Simulation summary

GaAl$_{5}$As$_{6}$ in Pmm2, biaxial ε$_{∥}$ = +1.2%, (001) plane
functional: PBEsol
mean atomic volume: 23.2 Å³/atom

beta-Li$_{3}$TaO$_{4}$ in C2/c
functional: MACE-MPA-0 (machine-learned potential)
mean atomic volume: 9.7 Å³/atom
measured: volume 9.43 Å³/atom (293 K, diffraction)

PdGa in Pm-3m
functional: r2SCAN
mean atomic volume: 14.6 Å³/atom
measured: PdGa (P213): volume 14.68 Å³/atom (295 K, diffraction)

Pd$_{3}$Ag$_{2}$ in P4/mmm, biaxial ε$_{∥}$ = -1%, (001) plane
functional: PET-OMat-S (machine-learned potential)
mean atomic volume: 16.1 Å³/atom

PdZrF$_{6}$ in R-3, pressure: 3 GPa
functional: PET-MAD-S 1.6 (machine-learned potential)
mean atomic volume: 13.4 Å³/atom

ordered Mg$_{0.2}$Hg$_{0.2}$Zn$_{0.6}$Te in Imm2
functional: r2SCAN
mean atomic volume: 30.9 Å³/atom

CoNiCu4Al4 in Cm, at 1.5 GPa
functional: LDA
mean atomic volume: 12.3 Å³/atom

FeCo2PtN in P4/mmm, -1% biaxial strain in the (001) plane
functional: PBEsol
mean atomic volume: 10.5 Å³/atom

CaSc$_{2}$Pt$_{3}$ in P4/mmm, uniaxially strained by -3% along [001]
functional: PBEsol
mean atomic volume: 18.2 Å³/atom

CaMgGe2P4 in I-4
functional: r2SCAN
mean atomic volume: 22.8 Å³/atom

Ga$_{5}$Sb$_{2}$AsTe$_{3}$ in Pmm2
functional: PET-OMAD-S (machine-learned potential)
mean atomic volume: 28.5 Å³/atom

ordered MgGa$_{0.5}$Al$_{1.5}$O$_{4}$ in R3m, biaxial ε$_{∥}$ = +2.4%, (10-10) plane
functional: HSE06
mean atomic volume: 9.9 Å³/atom